Computed values

SevenNet-l3i5 (machine-learned potential) predicts that tetragonal Ca2Au5Al2 (P4/mmm) has an atomic volume of 21.2 Å3/atom. TASK gives tetragonal Al2S3 (I41md) an effective mass of electrons of 0.43 m0. DFT (r2SCAN) predicts that La2CoGa8 (P4/mmm) (on the lattice of Lu2CoGa8) has a near-Fermi-level density of states (DOS, window half-width ≈ 0.4 eV) of 0.327 states/eV per atom. hybrid DFT (HSE06) predicts that Hg2Cd4S3Se3 (P3m1) (+1.6% biaxial strain in the (0001) plane) has a theoretical lowest direct band-gap energy E_dir of 0.956 eV, a ΔE vs. the undeformed cell of 3.749 meV/atom and an average in-plane normal stress (+ tensile, − compressive) of 1.470 GPa. DFT (r2SCAN) predicts that monoclinic Ta2MoGe2Si4 (C2) (at 3 GPa) has a near-Fermi-level density of states (DOS, window half-width ≈ 0.2 eV) of 0.288 states/eV per atom. DFT (r2SCAN) gives hexagonal In3AuAl3Ge2 (P-62m) (+1.2% (10-10) biaxial strain) (remark: doubtful) a ΔE vs. the undeformed cell of 2.099 meV/atom. DFT (PBEsol) gives MgLuCu2 (P4/mmm) (remark: without LO-TO splitting) a top zone-centre optical mode of 248 cm^-1. DFT (PBEsol) predicts that monoclinic Ni2AgSn6 (C2/m) ((001) in-plane biaxial strain of +1.5%, no out-of-plane cell relaxation) has a near-Fermi-level density of states (DOS, window half-width ≈ 0.2 eV) of 0.446 states/eV per atom, a ΔE vs. the undeformed cell of 3.828 meV/atom and an average in-plane normal stress (+ tensile, − compressive) of 1.871 GPa. PBE0 predicts that orthorhombic C2H6Cl5SeTa (Cmc21) (sheared by +2.25% between the [001] and [100] axes) (remark: doubtful: the cell may not be fully relaxed) has a theoretical Eg of 3.98 eV. DFT (r2SCAN) gives rhombohedral La4Ti3O12 (R-3) (+0.8% (0001) biaxial strain) an a-axis lattice constant of 5.610 Å, a unit cell dimension c of 26.04 Å, a crystal density of 6.256 g/cm3, a mean nearest-neighbour distance of 2.030 Å, a minimum distance from Ti to its nearest neighbors of 1.874 Å and a longest Ti bond length in the first coordination shell of 2.110 Å. Experimentally, unstrained La4Ti3O12 (R-3) has a = 5.561, c = 26.24 Å (diffraction). TM gives Zr3TiO8 (P-43m) (remark: doubtful) a harmonic average of the effective mass of holes over crystal directions of 2.334 m0. rVV10 gives C2H8FN4O4P (Cc) (-0.5% uniaxial strain along [001]) (remark: doubtful) an effective mass of electrons of 3.37 m0. hybrid DFT (HSE06) gives Pb2SnZnSe4 (P4/mmm) (on the lattice of Pb2SnZnS4) a near-Fermi-level density of states (DOS, window half-width ≈ 0.2 eV) of 0.035 states/eV per atom. WC gives trigonal Pb5CdS3Te3 (P3m1) (remark: doubtful: the gap is so narrow that the bands may be inverted) an effective mass of electrons of 0.18 m0. PET-MAD-S 1.6+D3(BJ) (machine-learned potential) predicts that rhombohedral In3GaSe4 (R3m) (+2% (0001) biaxial strain) has an atomic volume of 28.7 Å3/atom. DFT (LDA) gives orthorhombic Cs2Li2ZrSe4 (C222) an atomic volume of 29.1 Å3/atom.